Compound, Space group, Functional, ε_∞, Lowest Γ-point optical vibrational wavenumber [1/cm], Highest zone-centre vibrational frequency including the LO shift [1/cm], experiment
K4ZnBeO4, I222, DFT-r2SCAN, 2.95, 88, 721, -
NaLuO2, "I41/amd, #141", DFT-r2SCAN, 3.56, 91, 577, -
M'-LuTaO4, P2/c, DFT-r2SCAN, 4.40, 93, 830, "electronic permittivity 4.18 (M'-type fergusonite, P2/a, ceramic, 300 K, infrared reflectivity fit)"
Sr3Be4N4Te, I4/mcm, DFT-r2SCAN, 5.36, 71, 1030, -
ScGaO3, "P63cm, #185", DFT-r2SCAN, 4.17, 115, 734, -
LuAP, "R3c, #161", DFT-r2SCAN, 3.86, 105, 777, -
TaO(AsO4), "Pca21, #29", DFT-r2SCAN, 3.62, 37, 1063, -
La2ScAlO6, "R-3, #148", DFT-r2SCAN, 4.57, 34, 731, -